First-principles data

1. Al2PSb (11-20) surface [R3m], film thickness 4.1 Å: GGA-PBE surface energy 0.5 J/m²
2. B1 NbC: GGA-PBEsol volume 11 Å³ per atom [observed: volume = 11.16 Å³/atom (diffraction)]
3. ZrAl3-type Pd3Tl [I4/mmm]: r²SCAN lattice constant a 4.140 Å, lattice constant c 15.43 Å [observed: a = 4.117, c = 15.274 Å (D023)]
4. Ti2NbSnS8 [P-1]: rev-vdW-DF2 energy of mixing from TiSnS4 and TiNbS4 in the C2/m structure 26.11 meV/atom
5. GeS2 [I-42d], neutral S vacancy, 24-atom cell: HSE06@PBE calculated widest gap near the Fermi level 2.540 eV, calculated gap between filled and empty levels 2.540 eV [observed: undoped GeS2 (amorphous, glass): optical gap = 3.2 eV (approximate)]
6. TiSnO4 [P63mc]: GGA-PBEsol density 2.402 g/cm³, mean distance to the nearest neighbour 1.819 Å, lattice constant a 6.088 Å, lattice constant c 9.933 Å, mean distance from Ti to its 4 nearest neighbours 1.797 Å, mean distance from Sn to its 4 nearest neighbours 1.930 Å
7. BaPbNb2O6 [P4/mmm]: GGA-PBE density of states within about 0.4 eV of the Fermi level 0.301 states/eV per atom
8. Cr3Te2Se (11-20) surface [P-6m2], film thickness 3.8 Å: GGA-PBEsol density of states within about 0.2 eV of the Fermi level 0.499 states/eV per atom, spin polarisation near the Fermi level 49.54 %, largest spin moment on one atom 3.771 μB